First-principles data

According to PBEsol, rhombohedral zinc metasilicate [R3c, rhombohedral] has a computed band gap of 3.72 eV.
At the mBEEF level, trigonal C6Hf3NbTa2 [P-3m1, trigonal] shows a computed band gap of 0.00 eV.
At the HSE06 level, hexagonal BGaTi [P-6m2, hexagonal] (-1% biaxial strain parallel to (0001)) shows a computed band gap of 0.00 eV.
According to HSE06, rhombohedral Ga5P4Sb [R3m, rhombohedral] (external pressure of 6 GPa) has a computed band gap of 0.59 eV.
According to rev-vdW-DF2+SOC, orthorhombic CuNiPt2 [Pmmm, orthorhombic] has a computed band gap of 0.00 eV.
According to HISS, SrPd4Ag [F-43m] has a computed band gap of 0.00 eV.
According to HSE06, Ti4ZnInN2 [P-6m2] has a computed band gap of 0.00 eV.
According to HSE12+SOC, Sc2Pb [P63/mmc] has a computed band gap of 0.00 eV.
At the BLYP level, Ca5TeSe4 [Immm] (at 0.5 GPa) shows a computed band gap of 2.10 eV.
According to PBE0, palmierite-type barium orthovanadate (uniaxially strained by +1.5% along [1-100], zero transverse strain) has a computed band gap of 6.13 eV. Experiment gives unstrained Ba3V2O8 (rhombohedral, R-3m) an optical gap of 4.0 eV (fundamental absorption boundary, optical absorption).
At the PBEsol level, orthorhombic As4B2Ga3Sb [Imm2, orthorhombic] shows a computed band gap of 0.00 eV.
At the PBE0 level, rock-salt cadmium sulfide shows a computed band gap of 1.50 eV. Experiment gives CdS (phase not stated) a band gap of 2.4 eV (direct, bulk).
At the HSE06 level, orthorhombic barium zincate [Cmcm, orthorhombic] ((010) in-plane biaxial strain of +3%, no out-of-plane cell relaxation) shows a computed band gap of 3.57 eV.
At the r²SCAN level, fcc gold (under uniaxial strain of +3% in the [001] direction) shows a computed band gap of 0.00 eV. When unstrained Au (Fm-3m) is measured, the band gap is 0 eV (a metal, no gap).
At the r2SCAN+D3(BJ)-ATM level, trigonal Be2CdO4Zn [P3m1, trigonal] shows a computed band gap of 0.81 eV.
At the B1WC level, cristobalite-type aluminum phosphate [I-4, tetragonal] (-3% biaxial strain parallel to (001)) shows a computed band gap of 7.64 eV. In the lab, unstrained AlPO4 (phase not stated) shows an optical gap of 8.1 eV.
At the GW (G₀W₀@HSE06) level, rhombohedral AlAs3Ga3Sb [R3m, rhombohedral] shows a computed band gap of 1.15 eV.
At the HSE06 level, hexagonal molybdenum dinitride [P6_3/mmc, hexagonal] shows a computed band gap of 1.59 eV.
According to HSE12s, hexagonal Ge2Mo3SiTi3 [P-62m, hexagonal] has a computed band gap of 0.00 eV.
According to HSE06, trigonal Al2Co2Si [P-3m1, trigonal] (under uniaxial strain of -1% in the [0001] direction) has a computed band gap of 0.00 eV.
According to HSE06, tetragonal Rh3TaZn2 [P4/mmm, tetragonal] has a computed band gap of 0.00 eV.
According to GW (G₀W₀@r2SCAN), MnTiF6 [P-1] has a computed band gap of 4.57 eV.
At the HSE06 level, Ag2Rh3Zn [P4/mmm] shows a computed band gap of 0.00 eV.
According to LDA, tetragonal In3Y [I4/mmm, tetragonal] has a computed band gap of 0.00 eV. Experiment gives In3Y (Pm-3m) a band gap of 0 eV (a metal, no gap).